Y$_{2}$Te$_{3}$ (yttrium(III) telluride) (Fddd) / DFT (r2SCAN) / calculated band gap 1.00 eV
La$_{2}$MgO$_{4}$ (Cmce) / DD-r²SCANH with spin-orbit coupling / calculated band gap 5.46 eV
LiBaBr$_{2}$Cl (Cmcm) / DFT (r2SCAN) / calculated band gap 4.67 eV
K2CuRhCl6 (Fm-3m) / DD-r²SCANH with spin-orbit coupling / calculated band gap 1.34 eV
β-sodium thiophosphate / GW (G0W0 from r²SCAN) / calculated band gap 4.45 eV [experiment: Na3PS4 (P-421c): band gap = 4.05 eV (powder, UV-vis diffuse reflectance)]
ordered Mg$_{0.5}$Cd$_{0.5}$Be$_{2}$As$_{2}$ (R3m) / hybrid DFT (HSE06) / calculated band gap 0.62 eV
SrThAs$_{2}$ (R$\bar{3}$m) / hybrid DFT (HSE06) / calculated band gap 0.74 eV
ordered Hg$_{0.5}$Zn$_{0.5}$Se$_{2}$C$_{2}$N$_{2}$ (I$\bar{4}$) / hybrid DFT (HSE06) / calculated band gap 3.30 eV
Na$_{4}$NH$_{2}$(NH$_{2}$) (Cm) / an optimally tuned hybrid / calculated band gap 3.51 eV
Fe$_{2}$V$_{3}$O$_{8}$ (Cmc2$_{1}$) / r²SCAN+U / calculated band gap 0.74 eV
PbAl$_{2}$O$_{4}$ (lead aluminate) (Ama2) / hybrid DFT (HSE06) / calculated band gap 5.22 eV
Hg$_{3}$O$_{2}$Cl$_{2}$ (I2$_{1}$3) / DFT (r2SCAN) / calculated band gap 1.49 eV